Simulation summary

Ag2AuTlTiS4 [P-42m, #111] | DFT (LDA) | calculated bandgap 1.05 eV
Mn2FeB2 [Cmmm] | vdW-DF-cx | calculated bandgap 0.00 eV
Ag [Fm-3m], -2% uniaxial strain along [110] | SCC-DFTB (tight binding) | calculated bandgap 0.00 eV [measured: unstrained Ag (Fm-3m): band gap 0 eV (a metal, no gap)]
HfSnSe2Te2 [P-3m1, #164] | HSE06+D3(BJ) | calculated bandgap 0.00 eV
Ag2HgGeTe4 [I-42m, #121], (100) biaxial strain, ε = +1% | DFT-HSE06 | calculated bandgap 0.21 eV
GaB2P3 [P3m1, #156], (0001) biaxial strain, ε = +1.6% | DFT-HSE06 | calculated bandgap 0.97 eV
KGaSi [P6_3/mmc, #194] | mBEEF | calculated bandgap 0.61 eV
GeTiO4 [Cmmm, #65], constrained to the GeSiO4 lattice | DFT-PBEsol | calculated bandgap 1.51 eV
NbCoMo4 [Cmm2, #35], (001) biaxial strain, ε = +1.6% | rVV10 | calculated bandgap 0.00 eV
Ba2SeTe [P4/mmm, #123] | DFT-r2SCAN | calculated bandgap 2.13 eV
zinc(II) selenide [P6_3mc, #186], constrained to the ZnS lattice | DD-r2SCANH | calculated bandgap 3.59 eV [measured: unstrained ZnSe (sphalerite, F-43m): band gap 2.58 eV (at Γ)]
calcium disulfide [I4/mcm, #140], constrained to the SrS2 lattice | DFT-PBEsol | calculated bandgap 0.98 eV
LiTlCl2 [Cmcm, #63], (010) biaxial strain, ε = -3% | sX-LDA | calculated bandgap 3.58 eV
Rb3NaI4 [Cmmm, #65] | DFT-r2SCAN | calculated bandgap 4.26 eV
KBiTi2O6 [Pmm2, #25] | DFT-r2SCAN | calculated bandgap 3.14 eV [measured: K0.5Bi0.5TiO3 (alloy, P4mm): optical gap 3.01 eV (ceramic, direct-gap Tauc plot, UV-visible Tauc plot)]
CaMg2VO4 [Cmmm, #65] | PBEsol+U (remark: not the ground state) | calculated bandgap 0.57 eV